Ti8S3 (C2/m): theory against experiment

Volume: calculated: DFT-r2SCAN 15.17 Å³/atom | lab: 15.41 Å³/atom (diffraction)